According to DFT-r2SCAN, Zn4O3S (I-42m) has an atomic volume of 13.4 Å3/atom.

As measured, MnPtSb (F-43m) has a net moment of 1.37 μB/atom (at 2 K, by SQUID magnetometry, on a single crystal). At the DFT-r2SCAN level, MnPtSb (F-43m) shows a net magnetic moment μ of 1.39 μB/atom.